Calculated properties

formula, symmetry, case, theory, remark, result, observed
trigonal In2GaSbAs2, P3m1, "point defect Sn_As (next to 3 Ga and 1 In), 1 out of 8", LDA, -, average DOS within approximately ±0.4 eV of the Fermi level 0.144 states/eV per atom, -
monoclinic Ba5SrO6, C2/m, "point defect V_O^{0} (next to 4 Ba and 2 Sr), 24 atoms per supercell, pure elements as reference", PBEsol, -, formation energy E_f 5.76 eV, -
CdCl2-type CdBr2, -, "isolated sheet, 1L", LDA, -, calculated band-gap energy 3.23 eV, bulk CdBr2 (R-3m): band gap 4.5 eV
epsilon-InSe, P-6m2, "sheet, 3 layers", r2SCAN, -, E_vac − E_CBM 4.58 eV, "InSe (layered, R3m): electron affinity 4.45 eV (few layers)"
WSe2, -, "V substituting for W in a sheet, 1 in 12", LDA, -, a 3.251 Å; thickness between the outermost atoms 3.349 Å; average distance from the impurity site to the 6 nearest atoms 2.456 Å; change in the in-plane area per atom -0.173 %, -
Sb4Se3Te3, Cm, "sheet, 2 layers", PBE+D3(BJ), doubtful, E_vac − E_VBM 5.17 eV, -
orthorhombic Hf2TiN3(0 0 1), Immm, 4.7 Å thick, PET-MAD-S 1.6 (machine-learned potential), -, γ_surf 3.13 J/m2, -
monoclinic In2AlPAs2(0 1 0), Cm, 6.2 Å thick, HSE06, -, calculated band-gap energy 1.07 eV, -
Nb2CO2Se, P21, "(100) surface, 10.9 Å film", PBEsol, -, average nearest-neighbor distance ⟨d_NN⟩ 2.018 Å; height difference between the highest and lowest nuclei in the film 13.05 Å; separation of the closest pair of atoms 1.864 Å, -
Ti2CSn MAX phase, -, "point defect V_Sn^{0}, (0001) biaxial strain ε = +1.6% (indexed on the ordered crystal's axes), 32 atoms per cell", r2SCAN, -, average DOS within approximately ±0.4 eV of the Fermi level 0.516 states/eV per atom, -
cubic Cs2InTlH6, Fm-3m, "point defect Sn_Tl, 1 out of 4", PBEsol, -, calculated occupied-unoccupied gap 0.000 eV, -
monoclinic Y2Al3InN6, C2/m, -, PET-OMat-S (machine-learned potential), -, Debye temperature derived from elastic moduli 646.7 K, -